DFT results

compound; space group; system; method; result; expt.
CdI2-type tin diselenide; -; -; GW (G0W0 from PBE); calculated bandgap 0.85 eV; band gap = 0.97 eV (trigonal)
hexagonal bismuth tellurochloride (BiTeCl); P63mc; biaxially strained by +1% in the (0001) plane; HSE06@PBE; calculated bandgap 1.60 eV; unstrained BiTeCl (polar hexagonal layered, P63mc): band gap = 0.7 eV (optical spectroscopy)
monoclinic In2Ga3AlP6 (indium gallium aluminum phosphide); Cm; -; DFT (PBEsol); electron band mass 0.21 m0; -
monoclinic BiGa2AlP4 (bismuth gallium aluminum phosphide); Pm; -; DFT (PBE); DOS within ~0.2 eV of E_F 0.088 states/eV per atom; -